CAl4Cl6O (R3m) / SevenNet-0+D3(BJ) (machine-learned potential) / lowest optical phonon at the zone centre (negative if imaginary) -117.9 cm⁻¹
GaGeAs (R-3m) / DFT-r2SCAN / lowest optical phonon at the zone centre (negative if imaginary) 52.18 cm⁻¹
BSb (boron antimonide) (R-3m) / r2SCAN+D3(BJ) / calculated band gap 0.00 eV
KHF2 (potassium hydrogen fluoride) (R-3m) / DFT (LDA) / mean electronic relative permittivity 1.726 / long-wavelength refractive index (mean over directions) 1.314 / birefringence (extraordinary less ordinary index) 0.042 [measured: KHF2 (I4/mcm): refractive index 1.342 (single crystal, at 589 nm, along c)]
BaGeO3 (barium metagermanate) (R-3) / HISS / calculated smallest direct gap 6.279 eV
RuNiMgGa (F-43m), on the lattice of RuNiZnGa / PET-OMat-S (machine-learned potential) / lowest optical phonon at the zone centre (negative if imaginary) 194.2 cm⁻¹
MgCd2STe2 (C2) / PET-OMat-S (machine-learned potential) (remark: doubtful) / formation energy -0.54 eV/atom
Ge3S2BrCl (Cm) / DFT-PBEsol / mean distance from the Ge site to its 6 nearest neighbours 2.738 Å
CrB-type niobium monoboride (Cmcm), +1.6% biaxial strain in the (001) plane / AM05 / density of states within about 0.2 eV of the Fermi level 0.249 states/eV per atom / mean Fermi velocity 5.869 10⁵ m/s / energy relative to the unstrained cell 10.18 meV/atom / mean in-plane stress, positive in tension 9.014 GPa
Zn2Ni3As (R-3m) / DFT (LDA) / volume 12.1 Å³/atom
Ca2SnTe3 (Immm) / DFT-r2SCAN / volume 32.7 Å³/atom
CuScSi2O6 (R32) / DFT-PBEsol / electron effective mass 0.79 m_e
Sn2S3Se (P-1), +1.6% biaxial strain in the (100) plane / CHGNet 0.3.0+D3(BJ) (machine-learned potential) / volume 23.3 Å³/atom
A-lanthanum(III) oxide, +0.8% biaxial strain in the (10-10) plane / PET-OMat-S (machine-learned potential) / energy relative to the unstrained cell 0.598 meV/atom / mean in-plane stress, positive in tension 0.741 GPa
Ac2O2Se (P-3m1) / DFT-r2SCAN / static dielectric constant 14.2
K3NaN4Cl2 (Cm) / DFT-PBEsol / volume 21.4 Å³/atom
AsSeCl (P3m1) / HSE06+D3(BJ) / electron effective mass 0.27 m_e
HfVSi2O7 (C2) / DFT-HSE06 / lowest optical phonon at the zone centre (negative if imaginary) 142.0 cm⁻¹
Ta5Rh (P4/mmm) / DFT-HSE06 / density of states within about 0.2 eV of the Fermi level 0.624 states/eV per atom / shear modulus (Hill average) 69.61 GPa / Young's modulus (Hill average) 189.2 GPa / elastic constant C11 289.4 GPa / elastic constant C12 215.5 GPa / elastic constant C13 177.1 GPa
LiCuInAlTe4 (I-4) / AM05 / calculated band gap 1.17 eV
AlB2-type scandium diboride / DFT-PBEsol / density of states within about 0.2 eV of the Fermi level 0.308 states/eV per atom / mean Fermi velocity 6.052 10⁵ m/s / shear modulus (Hill average) 203.0 GPa / Young's modulus (Hill average) 455.4 GPa / elastic constant C11 512.7 GPa / elastic constant C12 49.29 GPa [measured: Young's modulus 480 GPa (experiment quoted from Levchenko et al.)]
MgSe2 (Pnnm), on the lattice of MgTe2 / HISS+SOC / lowest optical phonon at the zone centre (negative if imaginary) -37.11 cm⁻¹
Mg2Al2S2Se3 (P-3m1) / PET-OMAD-S+D3(BJ) (machine-learned potential) / volume 20.9 Å³/atom
InGa4PAs4 (R3m), -0.75% biaxial strain in the (0001) plane / DFT-HSE06 / calculated smallest direct gap 0.937 eV / energy relative to the unstrained cell 1.340 meV/atom / mean in-plane stress, positive in tension -1.236 GPa